{"formula": "Tm6CoSi2S14", "sg": "P3", "xc": "DFT (PBE)", "volume [Å³/atom]": 20.1}
{"formula": "ordered W0.5Mo0.5S2", "case": "two-dimensional (2D) nanosheet, in-plane strain: -1%, biaxial", "xc": "Stillinger-Weber (force field)", "energy relative to the unstrained cell [meV/atom]": 2.603, "mean in-plane stress, positive in tension [N/m]": -1.523}
{"formula": "CoRuMoTi3", "sg": "P4mm", "case": "(001) biaxial strain, ε = -0.5%", "xc": "DFT (PBE)", "magnetic moment [μB/atom]": 0.05}
{"formula": "AgLaSb2", "sg": "P4/nmm", "xc": "PET-OMat-S (machine-learned potential)", "elastic constant C44 [GPa]": 32.85, "Poisson's ratio (Hill average)": 0.266, "longitudinal speed of sound in a polycrystal [km/s]": 3.655, "transverse speed of sound in a polycrystal [km/s]": 2.064, "elastic Debye temperature [K]": 228.3, "measured": "Debye temperature = 260 K (layered tetragonal Sb-square-net structure, single crystal, calorimetric, relaxation calorimetry)"}
{"formula": "strontium selenogallate", "sg": "Cccm", "xc": "GLLB-SC", "electron effective mass [m_e]": 0.39}
{"formula": "Mo2TiReTe8", "sg": "Pmm2", "case": "shear strain of +1.12% between the [100] and [010] directions", "xc": "DFT (PBEsol)", "density of states within about 0.4 eV of the Fermi level [states/eV per atom]": 0.584}
{"formula": "ordered MnS0.5Se0.5", "sg": "R-3m", "case": "FM", "xc": "DFT (PBE)", "magnetic moment [μB/atom]": 2.25}
{"formula": "NbHfGe4", "sg": "F222", "case": "(001) biaxial strain, ε = +3%", "xc": "PET-MAD-S 1.6 (machine-learned potential)", "volume [Å³/atom]": 17.5}
{"formula": "ordered NbAs0.5P0.5", "sg": "Pc", "case": "uniaxial [001] strain of -0.75%", "xc": "MACE-MPA-0 (machine-learned potential)", "volume [Å³/atom]": 16.4}
{"formula": "SnLi4O4", "sg": "P-1", "xc": "PBE0@PBE", "calculated band gap [eV]": 4.92}
{"formula": "ScVPt2", "sg": "Amm2", "xc": "DFT (PBEsol)", "density [g/cm³]": 12.81, "mean distance to the nearest neighbour [Å]": 2.617, "lattice constant a [Å]": 4.440, "lattice constant b [Å]": 2.829, "lattice constant c [Å]": 10.03, "mean distance from the V site to its 9 nearest neighbours [Å]": 2.736}
{"formula": "γ-tin(II) fluoride", "case": "uniaxial [001] strain of +4.5%", "xc": "PET-OMat-S (machine-learned potential)", "volume [Å³/atom]": 19.9, "measured": "unstrained SnF2 (P212121): volume = 18.11 Å³/atom (diffraction)"}
{"formula": "LuNbO4", "sg": "I41/amd", "case": "on the lattice of DyNbO4", "xc": "HSE06 hybrid DFT", "calculated band gap [eV]": 5.61}
{"formula": "Pb4MgSe3Te2", "sg": "Cm", "case": "shear strain of +2.25% between the [100] and [010] directions", "xc": "DFT (PBE)", "mean distance to the nearest neighbour [Å]": 2.932, "shortest distance from Te to its first shell of neighbours [Å]": 3.020, "longest distance from Te to its first shell of neighbours [Å]": 3.430}
{"formula": "NbVO4", "sg": "Cm", "xc": "AM05", "calculated band gap [eV]": 0.00}
{"formula": "ordered NiGe0.25Si0.75", "sg": "R3", "case": "(0001) biaxial strain, ε = -2.4%", "xc": "DFT (PBE)", "strain normal to the (0001) plane [%]": 2.877}